First-principles data

Formula & Symmetry & System & Functional & Remark & Result & experiment \\
\hline
Y3PdZn2 & P4/mmm & - & r2SCAN meta-GGA & - & lattice constant a 3.546 Å; lattice constant c 10.58 Å; density 6.292 g/cm³; mean distance to the nearest neighbour 3.049 Å; shortest distance from Zn to its first shell of neighbours 3.060 Å; longest distance from Zn to its first shell of neighbours 3.546 Å & - \\
anatase TiO2 & I41/amd & -1% biaxial strain in the (001) plane & DFT (PBEsol) & - & lattice constant a 3.736 Å; lattice constant c 9.718 Å; density 3.912 g/cm³; mean distance to the nearest neighbour 1.917 Å; shortest distance from Ti to its first shell of neighbours 1.917 Å; longest distance from Ti to its first shell of neighbours 1.996 Å & unstrained TiO2 (anatase, I41/amd): a = 3.785, c = 9.514 Å, density 3.84 g/cm³ (theoretical density) \\
HfTi₃O₈ & Immm & +1.6% uniaxial strain along [100] & HSE06 hybrid DFT & - & lattice constant a 6.135 Å; lattice constant b 6.501 Å; lattice constant c 6.569 Å; density 5.705 g/cm³; mean distance to the nearest neighbour 1.964 Å; shortest distance from O to its first shell of neighbours 1.940 Å & - \\
HfZrTaS₆ & Cm & - & r²SCAN+D3(BJ) & - & lattice constant a 13.29 Å; lattice constant b 3.536 Å; lattice constant c 8.500 Å; density 5.562 g/cm³; mean distance to the nearest neighbour 2.495 Å; β of the conventional cell 106.0 ° & - \\
Cu₂CoSnS₄ (copper cobalt tin sulfide) & Fmm2 & -1% uniaxial strain along [010] & DFT (PBEsol) & - & lattice constant a 7.528 Å; lattice constant b 7.485 Å; lattice constant c 10.54 Å; density 4.842 g/cm³; mean distance to the nearest neighbour 2.250 Å; shortest distance from S to its first shell of neighbours 2.202 Å & unstrained Cu2CoSnS4 (tetragonal, I-42m): density 4.577 g/cm³ (calculated from lattice parameters, X-ray) \\
In₃AuAl₃Ge₂ & P6̄2m & - & r2SCAN meta-GGA & - & lattice constant a 6.982 Å; lattice constant c 4.259 Å; density 7.090 g/cm³; mean distance to the nearest neighbour 2.741 Å; shortest distance from In to its first shell of neighbours 2.843 Å; longest distance from In to its first shell of neighbours 3.667 Å & - \\
C₂H₆Cd & P2₁/c & - & HSE06+D3 & - & lattice constant a 7.354 Å; lattice constant b 7.695 Å; lattice constant c 7.891 Å; density 2.427 g/cm³; mean distance to the nearest neighbour 1.207 Å; β of the conventional cell 119.2 ° & - \\
cyclohexasulfur (sulfur) & - & at 2 GPa & HSE06+D3 & - & lattice constant a 10.50 Å; lattice constant c 4.087 Å; density 2.456 g/cm³; mean distance to the nearest neighbour 2.040 Å; shortest distance from S to its first shell of neighbours 2.040 Å; longest distance from S to its first shell of neighbours 2.040 Å & S (epsilon rhombohedral (S6 rings), R-3) at ambient pressure: density 2.14 g/cm³; S (rhombohedral S6, R-3) at ambient pressure: a = 10.818, c = 4.28 Å (hexagonal axes) \\
Ti4FeAu3 & P4/mmm & -1.5% biaxial strain in the (110) plane & r2SCAN meta-GGA & - & lattice constant a 2.915 Å; lattice constant c 14.68 Å; density 11.16 g/cm³; mean distance to the nearest neighbour 2.698 Å; shortest distance from Fe to its first shell of neighbours 2.505 Å; longest distance from Fe to its first shell of neighbours 2.562 Å & - \\
Zn₄InAlO₇ & P6₃/mmc & - & r2SCAN meta-GGA & - & lattice constant a 3.250 Å; lattice constant c 32.82 Å; density 5.699 g/cm³; mean distance to the nearest neighbour 1.955 Å & a = 3.277, c = 32.72 Å ((1,4)-type) \\
C3H6Cl6Si3 & P-1 & at 1 GPa & r²SCAN+D3(BJ) & - & lattice constant a 6.073 Å; lattice constant b 7.893 Å; lattice constant c 12.27 Å; density 2.028 g/cm³; mean distance to the nearest neighbour 1.538 Å; shortest distance from Si to its first shell of neighbours 1.846 Å & C3H6Cl6Si3 (P-1): a = 6.269, b = 8.241, c = 12.869 Å (single crystal, 293 K, single-crystal X-ray diffraction, on the paper's own axes) \\
NbCr₃Al₂C₂ & P3m1 & -2% biaxial strain in the (0001) plane & r2SCAN meta-GGA & - & lattice constant a 2.846 Å; lattice constant c 13.14 Å; density 5.886 g/cm³; mean distance to the nearest neighbour 2.147 Å; shortest distance from C to its first shell of neighbours 1.928 Å; longest distance from C to its first shell of neighbours 2.172 Å & - \\
HfNb3In2 & P1 & -3% biaxial strain in the (001) plane & r2SCAN meta-GGA & - & lattice constant a 5.717 Å; lattice constant b 5.721 Å; lattice constant c 7.424 Å; density 9.994 g/cm³; mean distance to the nearest neighbour 2.857 Å; shortest distance from Hf to its first shell of neighbours 2.851 Å & - \\
Hg₄ZnSe₄Te & Imm2 & - & r2SCAN meta-GGA & - & lattice constant a 4.345 Å; lattice constant b 4.371 Å; lattice constant c 30.93 Å; density 7.412 g/cm³; mean distance to the nearest neighbour 2.643 Å & - \\
NbSn2PtTe7Se & Pm & -1.5% uniaxial strain along [001] & DFT (PBEsol) & - & lattice constant a 5.790 Å; lattice constant b 8.051 Å; lattice constant c 7.171 Å; density 7.439 g/cm³; mean distance to the nearest neighbour 2.696 Å; shortest distance from Sn to its first shell of neighbours 2.757 Å & - \\
mawsonite Cu₆Fe₂SnS₈ & - & +1.5% biaxial strain in the (001) plane & r2SCAN meta-GGA & not the ground state & lattice constant a 7.706 Å; lattice constant c 5.205 Å; density 4.664 g/cm³; mean distance to the nearest neighbour 2.306 Å; shortest distance from Fe to its first shell of neighbours 2.314 Å; longest distance from Fe to its first shell of neighbours 2.322 Å & unstrained Cu6Fe2SnS8 (mawsonite, P-4m2): density 4.66 g/cm³; unstrained Cu6Fe2SnS8 (mawsonite, tetragonal, P-4m2): a = 10.745 Å (larger tetragonal cell, c = 1071.1 pm) \\